| Compound | Space group | Functional | E_g (QSGW with vertex corrections) [eV] | Minimum direct band gap from QSGW with vertex corrections [eV] | experimental value |
|---|---|---|---|---|---|
| ordered Mg0.8Zn0.2O | C2/m | QSGW with the vertex | 7.39 | 7.90 | - |
| SiPN3 | P21 | QSGW with the vertex | 7.17 | 7.28 | - |
| Cs2ZrO3 (cesium zirconate) | Cmcm | QSGW with the vertex | 7.26 | 7.28 | - |
| Sr2PBr | R-3m | QSGW with the vertex | 3.02 | 3.02 | - |
| alpha-GeTe | R3m | QSGW with the vertex | 0.76 | 1.11 | optical gap 0.5 eV |
| ordered ZnGe0.5Si0.5N2 | P21 | QSGW with the vertex | 5.05 | 5.05 | - |
| SrCaSn | Pnma | QSGW with the vertex | 0.81 | 0.81 | - |
| CdAs2 (cadmium diarsenide) | I4122 | QSGW with the vertex | 0.90 | 1.43 | band gap 1.0 eV (tetragonal) |
| Ba3P4 | Fdd2 | QSGW with the vertex | 1.39 | 1.39 | - |
| PtPS | Pbcn | QSGW with the vertex | 2.53 | 2.65 | - |
| CsK2Au3Sb2 | R-3m | QSGW with the vertex | 1.80 | 1.94 | - |
| LiScO2 (lithium scandate) | I41/amd | QSGW with the vertex | 7.45 | 7.49 | - |
| SrCaSi | Pnma | QSGW with the vertex | 0.95 | 0.97 | - |
| Ag2ZnSnTe3S | Cm | QSGW with the vertex | 0.71 | 0.71 | - |
| YTa3N6 | P21/m | QSGW with the vertex | 1.14 | 1.14 | - |
| SiTeS | P21/c | QSGW with the vertex | 3.37 | 3.47 | - |
| alpha-tin monoxide | P4/nmm | QSGW with the vertex | 1.03 | 3.17 | band gap 0.7 eV, smallest direct gap 2.27 eV |
| KZnInSe3 | Cmcm | QSGW with the vertex | 2.33 | 2.45 | - |
| 2H-MoS2 | P63/mmc | QSGW with the vertex | 1.38 | 1.96 | - |
| InGa3O6 | P-1 | QSGW with the vertex | 5.37 | 5.40 | In0.5Ga1.5O3 (alloy, monoclinic beta-Ga2O3 type (dominant), C2/m): band gap 4.55 eV (film) |
| BaAg2SnS4 | I222 | QSGW with the vertex | 1.75 | 2.44 | band gap 1.77 eV (powder, UV-Vis-NIR diffuse reflectance) |
| CsYCdSe3 | Cmcm | QSGW with the vertex | 3.98 | 3.98 | optical gap 2.54 eV (for light along the 11.1 Å axis, at an unstated temperature, by optical absorption, on a single crystal) |
| AgInTeSe | I212121 | QSGW with the vertex | 1.24 | 1.24 | - |
| ZnBe2Se3 | Cc | QSGW with the vertex | 4.44 | 4.73 | - |